K5Se3 (I4/m) was studied in r2SCAN+rVV10, where its V/N equals 30.7 Å^3/atom.
Cu4KSb2 (R-3m) was studied in r2SCAN+rVV10, where its V/N equals 20.2 Å^3/atom.
Within DFT (r2SCAN), Nd4O15Sr12 (Im-3m) is found to have a V/N of 17.4 Å^3/atom.
Within DFT (r2SCAN), Ba4In2Se5 (R-3m) is found to have a V/N of 34.5 Å^3/atom.
AgPdO2 (Pmmm) was studied in SCAN, where its V/N equals 13.5 Å^3/atom.
IrRe7 (P-3m1) was studied in DFT (r2SCAN), where its V/N equals 14.6 Å^3/atom.
Within hybrid DFT (HSE06), MgSeO4 (Cmcm) is found to have a V/N of 12.3 Å^3/atom.
Within DFT (r2SCAN), AlO4Sb (P2/c) is found to have a V/N of 10.0 Å^3/atom.
Within DFT (r2SCAN), B2Co3Ho (P6/mmm) is found to have a V/N of 10.6 Å^3/atom. As measured, B2Co3Ho (P6/mmm) has a volume of 10.99 Å³/atom (diffraction).
Within r2SCAN+rVV10, I2LaSe4Sr2Y2 (P-3m1) is found to have a V/N of 30.3 Å^3/atom.
ordered W0.25Mo0.75 (Fm-3m) was studied in DFT (r2SCAN), where its V/N equals 15.7 Å^3/atom.
Within DFT (r2SCAN), GePtZr (P63mc) is found to have a V/N of 19.0 Å^3/atom. In experiments on GePtZr (Pnma), the volume is 16.91 Å³/atom (295 K, diffraction).
Li4Ag2Te3 (P-3m1) was studied in r2SCAN+D4, where its V/N equals 23.5 Å^3/atom.
Cs2SeO4 (Pnma) was studied in hybrid DFT (HSE06), where its V/N equals 22.6 Å^3/atom. In experiments on it, the volume is 21.58 Å³/atom (diffraction).
Na4NbO4 (P2/c) was studied in DFT (r2SCAN), where its V/N equals 14.0 Å^3/atom.
In2IrPd (P21) was studied in r2SCAN+rVV10, where its V/N equals 17.4 Å^3/atom.
O7Si2 (R-3m) was studied in DFT (r2SCAN), where its V/N equals 17.3 Å^3/atom.
Within DFT (r2SCAN), BW (P63/mmc) is found to have a V/N of 11.1 Å^3/atom. Experimentally, BW (I41/amd) has a volume of 10.27 Å³/atom (diffraction).
Within DFT (r2SCAN), As2Mg (I4122) is found to have a V/N of 24.1 Å^3/atom.
Bi2Nb3 (R-3m) was studied in DFT (r2SCAN), where its V/N equals 22.4 Å^3/atom.
Within r2SCAN+U+rVV10, Cl12MnV5 (P-3m1) is found to have a V/N of 21.7 Å^3/atom.
Sc2Hf4C7 (I4/mmm) was studied in DFT (r2SCAN), where its V/N equals 12.1 Å^3/atom.
Hg2Se5Zn5 (Pm) was studied in r2SCAN+rVV10, where its V/N equals 23.7 Å^3/atom.
Within r2SCAN+rVV10, Ag2CsGaRb2S3Se (P21/c) is found to have a V/N of 31.2 Å^3/atom.
BaHfNb6O21Rb6 (R3) was studied in DFT (r2SCAN), where its V/N equals 13.7 Å^3/atom.
BaLaNO5Ti2 (Pmc21) was studied in DFT (r2SCAN), where its V/N equals 12.5 Å^3/atom.
NiTc9 (Amm2) was studied in DFT (r2SCAN), where its V/N equals 13.8 Å^3/atom.
F4HoNa (P4/nbm) was studied in r2SCAN0, where its V/N equals 12.8 Å^3/atom.
Within r2SCAN+U, SrCaVMoO6 (P21) is found to have a V/N of 11.9 Å^3/atom.
Within r2SCAN+rVV10, Li3Zr2TiRh3Sn2Ge (P4/nmm) is found to have a V/N of 16.1 Å^3/atom.
InGeSe (P-3m1) was studied in HSE06+D3, where its V/N equals 26.3 Å^3/atom.
Ag2Li2Pd (R-3m) was studied in DFT (r2SCAN), where its V/N equals 15.4 Å^3/atom.